Calculated properties

Q: What does r2SCAN+SOC give for BiO2 (dibismuth tetroxide) in C2/c?
A: The mean atomic volume is 14 Å³ per atom.
In the lab, it shows a volume of 13.98 Å³/atom (diffraction).